Simulation summary

Calculations on a sheet of Sn2Ge2P2IBr (+1.5% biaxial strain in its plane) with DFT-HSE06 yield a theoretical bandgap energy of 1.45 eV. Calculations on BST50 (Amm2, No. 38) (+0.5% (010) biaxial strain) with CHGNet 0.3.0+D3(BJ) (machine-learned potential) yield a volume per atom of 12.7 Å^3/atom. Calculations on NbH (I4/mmm) (+1.5% biaxial strain in the (001) plane) with DFT-PBEsol (remark: without LO-TO splitting) yield a highest phonon wavenumber at q = 0 (without LO–TO splitting) of 1800 cm^-1. Calculations on a 2D sheet of WSSe (in-plane ε_xx = ε_yy = -1%) with HSE03 yield a theoretical bandgap energy of 2.19 eV. With DFT-PBE, we obtain for CoPt2NiAl4 (Amm2, No. 38) (+1.5% (001) biaxial strain) a density of electronic states g(E) within roughly 0.2 eV on either side of the Fermi level of 0.503 states/eV per atom. With DFT-PBEsol, we obtain for potassium lutetium tetrafluoride (R-3m, No. 166) (remark: doubtful) a volume per atom of 14.9 Å^3/atom. With rev-vdW-DF2, we obtain for Ge2YGaTe5 (R3m, No. 160) a theoretical density of 5.930 g/cm³, an avg. NN distance r_NN of 2.887 angstrom, an a of 4.177 angstrom, a cell length c of 52.36 angstrom and an average distance from the Y site to its 6 nearest neighbors of 3.055 angstrom. Calculations on Bi2FeAlO6 (R3) with DFT-PBE (remark: not the ground state) yield a volume per atom of 12.3 Å^3/atom. Calculations on La2Lu2N3F3 (Pm, No. 6) with DFT-r2SCAN yield a hole effective mass (harmonic mean over directions) of 1.142 m0. Calculations on Na3SrYSe4 (P-43m) with PET-OMat-S (machine-learned potential) yield a bulk modulus K of 30 GPa. Calculations on B1 germanium carbide (-1.5% (001) biaxial strain) with WC yield a theoretical bandgap energy of 0.00 eV. Experimentally, SnO2 (P42/mnm) has a band gap of 3.6 eV (bulk). With DFT (LDA), we obtain for rutile SnO2 (P42/mnm) a theoretical smallest direct gap of 0.918 eV. With DFT-PBEsol, we obtain for Cs4AsF (R-3m, No. 166) a volume per atom of 39.0 Å^3/atom. Calculations on W5Mo2N7 (P-6m2, No. 187) (under +1.5% shear between [0001] and [11-20]) with DFT-PBEsol yield a density of electronic states g(E) within roughly 0.4 eV on either side of the Fermi level of 0.521 states/eV per atom, an elastic strain energy of 0.864 meV per atom and a shearing stress of 1.728 GPa. Experimentally, BiFeO3 (perovskite) has a saturation moment per atom of 0.01 μB (in a saturating field, 5 K, weak ferromagnetism of canted antiferromagnet, epitaxial film, SQUID magnetometry). Calculations on alpha-BFO (+1.6% strain applied along the [0001] axis) with DFT-r2SCAN (remark: not the ground state) yield a net magnetic moment μ of 1.00 Bohr magnetons per atom. Calculations on a 2D sheet of V3SSe2Te3 with DFT-PBEsol (remark: doubtful) yield a vacuum work function of 5.08 eV. With revPBE, we obtain for CaTiAsCl (Pmm2) a net magnetic moment μ of 0.49 Bohr magnetons per atom. When unstrained MgSiN2 (wurtzite-type superstructure, orthorhombic, Pna21) is measured, the band gap is 5.6 eV (powder, X-ray absorption and emission spectroscopy). With GLLB-SC, we obtain for orthorhombic MgSiN2 (Pna21) (+3% biaxial strain in the (010) plane) a theoretical bandgap energy of 6.27 eV. With DFT-PBE, we obtain for rock salt titanium mononitride (Fm-3m, No. 225) a density of electronic states g(E) within roughly 0.2 eV on either side of the Fermi level of 0.405 states/eV per atom and a mean Fermi velocity ⟨v_F⟩ of 7.288 10⁵ m/s. With DFT-PBEsol, we obtain for Li3FeN2 (Ibam) (-1% uniaxial strain along [010]) a volume per atom of 8.5 Å^3/atom. Calculations on HfCo2 (Fd-3m, No. 227) (-0.5% (001) biaxial strain) with DFT-PBEsol yield a density of electronic states g(E) within roughly 0.2 eV on either side of the Fermi level of 1.337 states/eV per atom, a spin polarization around the Fermi energy of -3.34 %, a maximum local spin moment of 0.312 μ_B, an elastic strain energy of 0.797 meV per atom and an average in-plane stress (tensile positive) of -1.663 GPa. Calculations on Cd2ZnTe3 (Imm2, No. 44) with DFT-PBEsol (remark: without LO-TO splitting) yield a highest phonon wavenumber at q = 0 (without LO–TO splitting) of 178 cm^-1. With vdW-DF-C09, we obtain for ScZn3Ag4 (Im-3m, No. 229) a N(E_F) of 0.498 states/eV per atom. Calculations on Rb4CrPtF12 (R-3m, No. 166) with DFT-r2SCAN yield a maximum local spin moment of 1.678 μ_B. Calculations on CdHgTe2 (P3m1, No. 156) with DFT-PBEsol yield a softest optical mode frequency at q = 0 (negative if unstable) of 22.11 cm^-1. With DFT (LDA), we obtain for TaNb2C3 (Immm, No. 71) (+2% (001) biaxial strain) a density of electronic states g(E) within roughly 0.2 eV on either side of the Fermi level of 0.344 states/eV per atom, an elastic strain energy of 18.07 meV per atom and an average in-plane stress (tensile positive) of 13.07 GPa. With PW91, we obtain for Ga4AlP4As (Imm2, No. 44) an electron effective mass m* of 0.32 m0. With DFT-PBE, we obtain for Mn2CoNi5 (Pmmm, No. 47) a density of electronic states g(E) within roughly 0.2 eV on either side of the Fermi level of 1.100 states/eV per atom, a spin polarization around the Fermi energy of 19.89 % and a maximum local spin moment of 2.847 μ_B. Calculations on Zr4AlCd (P-6m2, No. 187) with rSCAN yield a density of electronic states g(E) within roughly 0.2 eV on either side of the Fermi level of 0.764 states/eV per atom. When CdSe (P63mc) is measured, the volume is 28.05 Å³/atom (diffraction). With DFT-PBE, we obtain for cadmium selenide (Fm-3m, No. 225) a volume per atom of 23.5 Å^3/atom. When unstrained AgTaN2 (R-3m) is measured, a = 3.141, c = 18.81 Å (powder). Calculations on delafossite AgTaN2 (+2% (0001) biaxial strain) with DFT-r2SCAN yield an a of 3.205 angstrom, a cell length c of 18.73 angstrom, a theoretical density of 9.473 g/cm³, an avg. NN distance r_NN of 2.101 angstrom, a shortest bond length from Ag to its first coordination sphere of 2.096 angstrom and a longest Ag bond length in the first coordination shell of 2.096 angstrom. With LAK, we obtain for PtReSe2Te2 (Pm) a density of electronic states g(E) within roughly 0.2 eV on either side of the Fermi level of 0.399 states/eV per atom.